ZnBeTe2 in Cmmm, (110) surface; DFT (r2SCAN); ionization potential 5.51 eV
PdSnTe3 in Pnma; r2SCAN+rVV10; volume 27.7 Å^3/atom
Na6MgCd8Al8P16 in P1; DFT (r2SCAN); shear modulus G 29 GPa; tensile modulus 72 GPa
Na2RuO3 in C2/c; DFT (r2SCAN); ΔE_f -1.55 eV/atom
BiSiS3 in R-3; hybrid DFT (HSE06); calculated direct band gap 1.72 eV
BaZnH4 in Pnma; DFT (r2SCAN); ΔE_f -0.46 eV/atom
Os3AlSi2 in P-3m1, (10-12) slab; DFT (r2SCAN); E_vac − E_F 5.07 eV
ScCoRuSi in F-43m, compare: mixture; DFT-PBEsol; volume calculated with the PBEsol functional 12.96 Å^3/atom; E_form at the PBEsol level -0.696 eV/atom
Ba3PbBi4O12 in P1; DFT (r2SCAN); compression modulus 96 GPa
NaTi7V7O24(SO4) in P1; r2SCAN+U; mass per unit volume 3.67 g cm⁻³; energy relative to the most stable decomposition products 109 meV/atom
Ca5IrIn2 in I4/mcm; DFT (r2SCAN); frequency of the softest optical mode at the Brillouin-zone center -41 1/cm; ω_max(Γ) without LO-TO splitting 270 1/cm
Nb6As7 in P-6m2; DFT (r2SCAN); volume 18.2 Å^3/atom
ZnCo2F6 in P4_2/mnm; hybrid DFT (HSE06); magnetization M 0.00 μB/atom
TlPF6 in R-3; r2SCAN+rVV10; magnetization M 0.00 μB/atom
Na6Zr14N21 in P-3; DFT (r2SCAN); mass per unit volume 5.20 g cm⁻³; energy relative to the most stable decomposition products 52 meV/atom; cohesive energy of the solid 6.11 eV/atom; total DOS at the Fermi energy 0.29 per eV per atom
Ti2Ta2AlC3 in P63mc, (10-12) surface; DFT (r2SCAN); γ_surf 2.47 J m⁻²
Mo3Ga2Ge4 in Fdd2; r2SCAN+rVV10 (remark: the magnetic order is undecided); magnetization M 0.12 μB/atom
Ta3Au in P4/nmm; revTPSS; volume 17.4 Å^3/atom; vs experiment: Ta3Au (Pm-3n): volume 17.78 Å³/atom (diffraction)
LuIr3Sn2 in P6mm; DFT (r2SCAN); shear modulus G 78 GPa; tensile modulus 198 GPa
apatite-type Sr5CuV3O13 in P6_3/m; hybrid DFT (HSE06); calculated band gap E_g 3.75 eV
Gd2Ti2O7 in Fd-3m, ion: Cu, by: interstitial, directions: 1; HSE06 (on a learned potential's structures, which DFT didn't relax again where its forces were small, with any size correction from that potential's own relaxations, and in HSE06's lattice); lowest barrier to long-range interstitial Cu migration with the HSE06 hybrid functional 1.42 eV
Y3N2 in R-3m; r2SCAN+rVV10; compression modulus 103 GPa
GaSi3Sb in Cc; hybrid DFT (HSE06); calculated band gap E_g 0.88 eV
Fe3Pd2Au in C2/m; DFT (r2SCAN); volume 14.2 Å^3/atom